ZrSn2S2Se4 [P3m1, no. 156], +1.2% uniaxial strain along [0001] / LDA / volume per atom: 23.5 Å^3/atom
Sc2TeS [R3m, no. 160], -1% biaxial strain in the (11-20) plane / PET-OMat-S (machine-learned potential) / volume per atom: 21.0 Å^3/atom
ZnTl2Se4 [I-42m, no. 121] / r2SCAN+rVV10 / volume per atom: 27.9 Å^3/atom
CaPdAl6 [P4/mmm, no. 123] / r2SCAN / volume per atom: 19.3 Å^3/atom
PtAl7 [P2/m, no. 10] / PBEsol / volume per atom: 15.5 Å^3/atom
RbIrF6 [R-3m, no. 166] / PBEsol / volume per atom: 16.7 Å^3/atom
VIr3 [Pm-3m] / OFR2 / volume per atom: 13.7 Å^3/atom; vs measured: volume 13.85 Å³/atom (diffraction)
GeSiO4 [I-4] / HSE06 / volume per atom: 15.7 Å^3/atom
Zn3Y6Al2In [Immm, no. 71] / HSE06 / volume per atom: 23.8 Å^3/atom
InGa3AlN5 [Imm2, no. 44] / PBEsol / volume per atom: 11.9 Å^3/atom
Sc2S3 [C2/m, no. 12] / PBEsol / volume per atom: 20.6 Å^3/atom
InBNP [P3m1], at 2.5 GPa / MS1 / volume per atom: 13.7 Å^3/atom
AgCuZnAl [F-43m, no. 216] / HSE06 / volume per atom: 14.7 Å^3/atom
GeAs4STe6 [P-3m1, no. 164] / LDA / volume per atom: 25.3 Å^3/atom
KSmSe2 [R-3m], at 1 GPa / HSE06 / volume per atom: 30.3 Å^3/atom
LiCa2AgBr6 [R3, no. 146], +3% uniaxial strain along [1-100] / HSE06 / volume per atom: 29.6 Å^3/atom
Zr4InGa [C2/m, no. 12] / vdW-DF3-opt1 / volume per atom: 20.8 Å^3/atom
Au2AlGaS4 [I-4, no. 82] / WC / volume per atom: 21.0 Å^3/atom
CdZn3SeS2Te [Cm, no. 8] / r2SCANh / volume per atom: 23.9 Å^3/atom
RhCu5 [P2/m, no. 10] / N12 / volume per atom: 12.0 Å^3/atom
Al2Ga2Sb3P [Cmm2, no. 35] / HSE06 / volume per atom: 26.7 Å^3/atom
stibnite Sb2S3 [Pnma, no. 62], +1.5% biaxial strain in the (001) plane / rVV10 / volume per atom: 25.9 Å^3/atom; vs measured: unstrained Sb2S3 (Pnma): volume 24.25 Å³/atom (173 K, diffraction)
In4Al2NSb5 [Pm, no. 6] / HSE06 / volume per atom: 29.1 Å^3/atom
CuZnGa [P-62m, no. 189] / PET-OMat-S (machine-learned potential) / volume per atom: 14.5 Å^3/atom